DFT results

## TeO2 (#113)
QSGW results
computed direct band gap: 6.309 eV
measured: TeO2 (alpha-TeO2 (paratellurite), P41212): smallest direct gap 3.79 eV (powder, diffuse reflectance spectroscopy)

## A15 V3Sn, biaxially strained by -1.5% in the (111) plane
DFT-HSE06 results
electronic density of states near the Fermi level (within about 0.2 eV): 0.828 states/eV per atom
E_strain: 1.514 meV atom⁻¹
mean in-plane stress σ∥ (positive = tensile): -1.749 GPa

## HfTiAsSb (#156), P3m1-ordered, unlike-pair fraction 25%
DFT-HSE06 results
electronic density of states near the Fermi level (within about 0.4 eV): 0.438 states/eV per atom

## Sc2CoIn (P4/mmm)
DFT-PBEsol results
cell length a: 3.158 Å
c: 7.319 Å
density: 5.998 g/cm^3
average distance from each atom to its closest neighbor: 2.793 Å

## Cd2ZnS2Se (#156)
WC results
electron effective mass m*: 0.09 m_0

## Al2InAs3 (#36), +1.5% [001] uniaxial strain, lateral dimensions fixed
DFT-HSE06 results
computed VBM–CBM gap: 1.82 eV

## Ti4SnSiC2 (#187), uniaxially strained by -0.5% along [11-20]
DFT-r2SCAN results
cell length a: 3.110 Å
c: 13.25 Å
density: 5.437 g/cm^3
average distance from each atom to its closest neighbor: 2.294 Å
smallest first-neighbour distance of tin: 2.947 Å
longest Sn bond length in the first coordination shell: 3.110 Å

## In4Ga3P3As4 (#160), pressure: 3 GPa
DFT-HSE06 results
cell length a: 4.072 Å
c: 70.16 Å
density: 5.246 g/cm^3
average distance from each atom to its closest neighbor: 2.455 Å
smallest first-neighbour distance of arsenic: 2.421 Å
longest As bond length in the first coordination shell: 2.611 Å

## PbH3Cl (#36)
vdW-DF results
V/N: 20.0 Å³/atom

## AlB5N6 (P3m1), -1.2% biaxial strain in the (10-10) plane
GFN1-xTB (tight binding) results
E_strain: 4.734 meV atom⁻¹
mean in-plane stress σ∥ (positive = tensile): -9.556 GPa

## In4O3 (#139)
DFT-r2SCAN results
heat of formation: -0.81 eV per atom

## Sc5As4Se (#87)
PET-OMAD-S (machine-learned potential) results
minimum optical phonon frequency ω_min at the Γ point (imaginary modes negative): 106.4 cm⁻¹

## Pb2Ti2O5 (P4/mmm)
DFT-HSE06 results
computed VBM–CBM gap: 0.00 eV

## Ti6IrBi (#200), pressure: 6 GPa
HISS results
computed VBM–CBM gap: 0.00 eV

## GeSnSTe (R3m)
DFT-PBEsol results
V/N: 25.0 Å³/atom

## In3GaAs3P (#123)
DFT-PBEsol results
electronic density of states near the Fermi level (within about 0.2 eV): 0.537 states/eV per atom

## FeIr4Mg3 (#123)
DFT-HSE06 results
transverse sound velocity vt of the polycrystalline aggregate: 2.707 km/s
elastic Debye temperature θD: 369.7 K

## LuVPO (Pmma), +2% biaxial strain in the (100) plane, other dimensions held
HSEsol results
computed VBM–CBM gap: 1.06 eV

## RbAuSe (Cmcm)
DFT-PBEsol results
longest Rb bond length in the first coordination shell: 4.076 Å

## PbGe3O8 (#12), uniaxially strained by +1.6% along [010]
DFT-r2SCAN results
cell length a: 8.945 Å
b lattice parameter: 6.144 Å
c: 4.564 Å
density: 7.326 g/cm^3
average distance from each atom to its closest neighbor: 1.915 Å
smallest first-neighbour distance of lead: 2.130 Å

## HfZr3Mo2Si4 (#74)
DFT-HSE06 results
remark: doubtful: it includes the strain energy of another functional's geometry
heat of formation: -0.88 eV per atom

## AgNaIn2Te4 (#121)
M06-HF results
photon energy at which the absorption coefficient reaches 10 μm⁻¹: 6.125 eV
reflectance R at λ = 589 nm: 11.68 %
index of refraction n for 589 nm light: 2.038
optical extinction coefficient at a wavelength of 589 nm: 0.000
index of refraction n for 193 nm light: 2.697
optical extinction coefficient at a wavelength of 193 nm: 0.270

## MnFe2PdNi2 (P4mm)
DFT-PBEsol results
transverse sound velocity vt of the polycrystalline aggregate: 3.022 km/s
elastic Debye temperature θD: 439.9 K

## Ti3Al (P63/mmc)
PBEsol+DMFT results
largest long-lived d-shell local moment in the paramagnetic state: 0.161 μ_B
largest instantaneous d-shell moment m_inst: 1.672 μ_B
mass enhancement m*/m: 1.227